First-principles data

Crystal	Symmetry	System	Method	Remark	Result	measured
Y-In compound Y3In	No. 194	temperature: 300	Boltzmann equation in PET-OMat, on a structure that the potential relaxed and DFT didn't	without scattering by electrons or spins; metallic, and in good metals electrons carry most of the heat; the lattice part leaves out scattering by electrons, so may be too high	BTE-calculated LTC along the b axis at 300 K using a machine-learning force field (MLFF) 1.12 W/mK; MLIP-based BTE lattice thermal conductivity along c at 300 K 1.53 W/mK	-
H-phase Ti2AlN	-	-	DFT-r2SCAN	-	bulk modulus B_0 168 GPa	bulk modulus 176.3 GPa (ultrasonic pulse echo)
Ba2 Se4 Si1	No. 11	-	r²SCAN+rVV10	-	density 4.89 g/cm^3; formation energy ΔE_cp relative to the most competing phases -83 meV/atom; atomisation energy per atom 4.59 eV atom⁻¹	density 4.9 g/cm³ (monoclinic, calculated from X-ray cell)
manganese aluminum boride (Mn3Al2B2)	No. 65	spin-restricted	DFT-r2SCAN	-	density 5.84 g/cm^3; atomisation energy per atom 4.39 eV atom⁻¹; density of states at the Fermi energy 0.761 per eV per atom	-
VFeSb	F-43m	(110) surface	DFT-r2SCAN	-	electron work function 4.51 eV	-
Ni4FeS4	I-42m	-	DFT-r2SCAN	-	density 5.16 g/cm^3; formation energy ΔE_cp relative to the most competing phases 57 meV/atom; atomisation energy per atom 4.29 eV atom⁻¹; density of states at the Fermi energy 0.58 per eV per atom	-
AgCuZnSnSe4	I-4	-	the study of doping limits (r²SCAN+rVV10, against HSE06's band edges)	-	upper limit of the Fermi level under n-type doping, measured down from the CBM 0.14 eV; E_pin(p-type) − E_VBM 0.13 eV	-
gadolinium palladium antimonide (Gd5Pd2Sb)	No. 140	(103) face	DFT-r2SCAN	-	specific surface energy 0.96 J/m2	-